Computed values

Crystal  Space group  Case  measured  Functional  Remark  Result
Bi3SbSe2Te4  -  sheet, -0.75% biaxial strain in its plane  -  GLLB-SC  -  computed lowest direct band-gap energy E$_{dir}$ 1.865 eV
AuSbPBr  #156  under 2 GPa pressure  -  PBE+D3(BJ)  -  cell length a 3.572 Å; c-axis length 17.55 Å; theoretical density 7.355 g cm⁻³; ⟨d$_{NN}$⟩ 2.479 Å; longest Au–neighbour distance in the first coordination sphere 2.582 Å; volume strain ε$_{V}$ -4.321 %
indium orthotantalate (InTaO$_{4}$)  #141  -  -  GGA-PBEsol  -  computed lowest direct band-gap energy E$_{dir}$ 2.918 eV
B2 caesium iodide  -  -  highest zone-centre phonon 63.71 cm⁻¹ (measured phonon dispersion)  GGA-PBEsol  without LO-TO splitting  highest-frequency Γ mode without LO–TO splitting 59 1/cm
CoCu2  Fm-3m  -  -  GGA-PBE  -  computed band gap 0.0 eV
rock-salt SnSe  Fm-3m  -  volume 27.27 Å³/atom (diffraction)  GGA-PBEsol  -  volume per atom 26 Å3/atom
Ga$_{5}$InP$_{6}$  #8  -  -  GFN1-xTB (tight binding)  -  volume per atom 23 Å3/atom
LuIn2GaO6  R3  -  -  r²SCAN  -  average electron effective mass 0.26 m₀